Li2TlAlSe4 (I-4), neutral Li vacancy (site 1 of 2), 32-atom cell; HISS; calculated widest band gap in the vicinity of the Fermi level: 2.038 eV; calculated electronic gap between occupied and empty levels: 0.000 eV; total spin magnetic moment of the cell: 1 μB; largest on-site spin moment: 0.170 μB
CaAlSiN3 (P21), neutral He at an interstitial site, 36-atom cell; DFT-HSE06; calculated widest band gap in the vicinity of the Fermi level: 4.799 eV; calculated electronic gap between occupied and empty levels: 4.799 eV [experimental value: undoped CaAlSiN3 (Cmc21): optical gap = 5.3 eV (powder, absorption edge, approximate, diffuse reflection)]
SiN2 (Pa-3), As substituting for Si, 1 in 8; DFT-HSE06; calculated widest band gap in the vicinity of the Fermi level: 2.360 eV; calculated electronic gap between occupied and empty levels: 0.416 eV; total spin magnetic moment of the cell: 1 μB; largest on-site spin moment: 0.220 μB
Mg2SiO4 (P-3m1), Pt substituting for Mg (site 2 of 2), 6.25% Pt; DFT-HSE06; calculated widest band gap in the vicinity of the Fermi level: 3.144 eV; calculated electronic gap between occupied and empty levels: 3.144 eV; total spin magnetic moment of the cell: 2 μB; largest on-site spin moment: 1.340 μB [experimental value: undoped Mg2SiO4 (forsterite, Pnma): optical gap = 7.5 eV (single crystal, onset of absorption, possibly excitonic, band gap may be higher, optical transmission)]
ordered In0.25Ga0.75P0.75As0.25 (R3m), neutral Ga vacancy (site 1 of 3), 32-atom cell; TASK; calculated widest band gap in the vicinity of the Fermi level: 0.401 eV; calculated electronic gap between occupied and empty levels: 0.000 eV
B6N5P (Pmm2); GFN1-xTB (tight binding); calculated widest band gap in the vicinity of the Fermi level: 2.996 eV; calculated electronic gap between occupied and empty levels: 2.996 eV
Sr4IrO6 (R-3c), Pb-for-Ir substitution, 1 in 4; DFT-HSE06 (remark: doubtful); calculated widest band gap in the vicinity of the Fermi level: 1.091 eV
Cd2SnSe4 (I-4), Ti-for-Sn substitution, 1 in 5; DFT-r2SCAN; calculated widest band gap in the vicinity of the Fermi level: 1.486 eV; calculated electronic gap between occupied and empty levels: 1.486 eV
cubic perovskite KTaO3; GW (G0W0 from PBE); calculated widest band gap in the vicinity of the Fermi level: 3.301 eV; calculated electronic gap between occupied and empty levels: 3.301 eV [experimental value: band gap = 3.5 eV (perovskite, approximate)]
NaBiZr2O6 (R3), S-for-O substitution (4-fold site), 1 in 18; DFT-HSE06; calculated widest band gap in the vicinity of the Fermi level: 4.303 eV; calculated electronic gap between occupied and empty levels: 4.303 eV
Zn3Se2Te (C222), neutral Zn vacancy (next to 3 Se and 1 Te), 24-atom cell; DFT-HSE06 (remark: doubtful: the run may have ended in a false, metastable or unconverged electronic or spin state); calculated widest band gap in the vicinity of the Fermi level: 2.019 eV; calculated electronic gap between occupied and empty levels: 0.000 eV
Na2SnF6 (P-31m); M05-2X; calculated widest band gap in the vicinity of the Fermi level: 11.97 eV; calculated electronic gap between occupied and empty levels: 11.97 eV
Cu3Nb2O8 (P-1), Cl-for-O substitution (site 3 of 4), 12.5% Cl; HISS (remark: not the ground state; doubtful); calculated widest band gap in the vicinity of the Fermi level: 1.583 eV [experimental value: Cu3Nb2O8 (P-1): band gap = 2.5 eV (film, 145 nm, 295 K, UV-vis absorption edge)]
weberite Sr2Sb2O7, N-for-O substitution (site 2 of 3), 1 in 28; DFT-HSE06; calculated widest band gap in the vicinity of the Fermi level: 2.504 eV; calculated electronic gap between occupied and empty levels: 2.504 eV; total spin magnetic moment of the cell: 1 μB; largest on-site spin moment: 0.723 μB [experimental value: undoped Sr2Sb2O7 (Imma): band gap = 3.86 eV (powder, UV-vis diffuse reflectance)]
ZnAl2O4 spinel (Fd-3m), Pt-for-Al substitution, 1 in 8; DFT-r2SCAN (remark: doubtful); calculated widest band gap in the vicinity of the Fermi level: 1.443 eV
ZrFeZn4 (F-43m); mBJ; calculated widest band gap in the vicinity of the Fermi level: 0.201 eV; calculated electronic gap between occupied and empty levels: 0.201 eV
ZrSe2Br2 (P-1), neutral Br self-interstitial, 30-atom cell; HSE06+D3(BJ) (remark: doubtful); calculated widest band gap in the vicinity of the Fermi level: 0.770 eV
Zn7SeTe6 (R3m), neutral Se-on-Te antisite (site 5 of 6), 42-atom cell; DFT-r2SCAN; calculated widest band gap in the vicinity of the Fermi level: 1.204 eV; calculated electronic gap between occupied and empty levels: 1.204 eV
Mg3Pb3P2TeO14 (P321); HISS; calculated widest band gap in the vicinity of the Fermi level: 5.362 eV; calculated electronic gap between occupied and empty levels: 5.362 eV [experimental value: band gap = 4.96 eV (trigonal)]
GeS2 (Fdd2), Bi-for-S substitution (site 2 of 3), 1 in 24; HISS (remark: doubtful); calculated widest band gap in the vicinity of the Fermi level: 1.661 eV [experimental value: undoped GeS2 (amorphous, glass): optical gap = 3.2 eV (approximate)]
ZrGeO4 (I41/a); HSEsol; calculated widest band gap in the vicinity of the Fermi level: 5.710 eV; calculated electronic gap between occupied and empty levels: 5.710 eV
ordered Mg0.5Cd0.25Zn0.25Te (Cm), Sb-for-Te substitution (next to 2 Cd, 1 Mg and 1 Zn), 1 in 16; DD-RSH-CAM; calculated widest band gap in the vicinity of the Fermi level: 1.517 eV; calculated electronic gap between occupied and empty levels: 0.000 eV
ordered PbS0.125Te0.875 (P-1), Sn-for-Pb substitution (site 2 of 4), 1 in 16; HISS (remark: doubtful: the cells may differ in a second way, such as a distortion that only some of them made, so their differences needn't come from the stated change); calculated widest band gap in the vicinity of the Fermi level: 1.184 eV; calculated electronic gap between occupied and empty levels: 1.184 eV
Cd9Se3Te5S (P31m), close pair; B1WC; calculated widest band gap in the vicinity of the Fermi level: 1.059 eV; calculated electronic gap between occupied and empty levels: 1.059 eV
ordered Cd0.5Hg0.25Zn0.25S (P1), neutral S vacancy (next to 3 Cd and 1 Zn), 32-atom cell; DFT-HSE06; calculated widest band gap in the vicinity of the Fermi level: 2.086 eV; calculated electronic gap between occupied and empty levels: 2.086 eV
SrCaGe (F-43m), Lu-for-Ca substitution, 1 in 8; SCAN+rVV10 (remark: doubtful: the moment doesn't fit the electron count, so bands are partly filled on this k-mesh); calculated widest band gap in the vicinity of the Fermi level: 0.389 eV; calculated electronic gap between occupied and empty levels: 0.000 eV
SrZrO3 (Pnma), Bi substituting for Sr, 1 in 8; DFT-HSE06; calculated widest band gap in the vicinity of the Fermi level: 3.001 eV; calculated electronic gap between occupied and empty levels: 1.757 eV; total spin magnetic moment of the cell: 1 μB
β-MgMoO4; r2SCANh; calculated widest band gap in the vicinity of the Fermi level: 4.954 eV; calculated electronic gap between occupied and empty levels: 4.954 eV [experimental value: optical gap = 4.97 eV (the energy at which the edge's Urbach tails converge, from 100 to 500 K, by optical absorption, on a single crystal)]
ordered Sc0.4Ga0.2Al0.4N (R-3m), In-for-Ga substitution, 1 in 4; HISS; calculated widest band gap in the vicinity of the Fermi level: 3.096 eV; calculated electronic gap between occupied and empty levels: 3.096 eV
ordered RbMg0.5Cd0.5F3 (P4/mmm), Cl-for-F substitution (next to 2 Cd), 1 in 18; DFT-r2SCAN; calculated widest band gap in the vicinity of the Fermi level: 5.171 eV; calculated electronic gap between occupied and empty levels: 5.171 eV
InCrGaF6 (C2), neutral F self-interstitial, 27-atom cell; DD-RSH-CAM; calculated widest band gap in the vicinity of the Fermi level: 5.886 eV; calculated electronic gap between occupied and empty levels: 5.886 eV; total spin magnetic moment of the cell: 11 μB; largest on-site spin moment: 3.401 μB
stannite Cu2ZnGeSe4 (I-42m), Ga substituting for Cu, 1 in 8; DFT-HSE06; calculated widest band gap in the vicinity of the Fermi level: 0.326 eV; calculated electronic gap between occupied and empty levels: 0.000 eV [experimental value: undoped Cu2ZnGeSe4 (phase not stated): band gap = 1.63 eV (direct)]